Computed values

Compound, Space group, System, experiment, Method, V/N [Å³ per atom]
ordered Hf0.75Zr0.25S2, P-3m1, -, -, PET-OMat-S+D3(BJ) (machine-learned potential), 22
SnAuNaSe2, P2/c, -, -, DFT-PBEsol, 26
In2Ga3As5, I-4m2, -, -, PBEsol+D3, 25
AuSCl, P-1, -, -, DFT (LDA), 21
CuSnGe, F-43m, -, -, AM05, 19
LaScGa2, P4/mmm, +1% uniaxial strain along [001], -, DFT-r2SCAN, 23
CrBa2SbO6, Fm-3m, (111)-plane biaxial strain: -0.75%, -, DFT-HSE06, 13
NaSmO2, I41/amd, -, -, DFT-PBEsol, 14
SrC2N2Se2, C2/c, -, -, PET-OMat-S (machine-learned potential), 22
CdTe, -, uniaxial strain ∥ [110]: +1.5%, unstrained CdTe (F-43m): volume = 34.01 Å³/atom (diffraction), SCAN+rVV10, 35
RuHfIBr5, Cm, -, -, PET-MAD-S 1.6+D3(BJ) (machine-learned potential), 30
Sr2GeSe3, P-3m1, -, -, PET-OMat-S (machine-learned potential), 29
TiNbVW, F-43m, -, -, DFT (LDA), 15
ordered Zn0.5Cd0.5SnP1.5Sb0.5, P1, -, -, PBE0, 26
Ga5P2AsSb2, I-4m2, -, -, PET-MAD-S 1.6 (machine-learned potential), 24
ZnIn2Te4, P-42m, -, -, LAK, 36
ordered CaCuSb0.25As0.75, I4mm, P = 20 GPa, -, DFT-r2SCAN, 17
FeRhCoSi, F-43m, +1% uniaxial strain along [001], -, DFT-r2SCAN, 12
InBi2Te4Cl, C2/m, -, -, PET-MAD-S 1.6 (machine-learned potential), 34
CrAs2, C2/m, -, -, OFR2, 15
LiN3, I4/mcm, -, -, DFT (LDA), 10
GaCuBeSe3, Cm, -, -, DFT-r2SCAN, 20
Ag5Cu, P4/mmm, -, -, r2SCAN+SOC, 16
ordered ZnSe0.25S0.5Te0.25, I-4, (100)-plane biaxial strain: -1%, -, Stillinger-Weber (force field), 23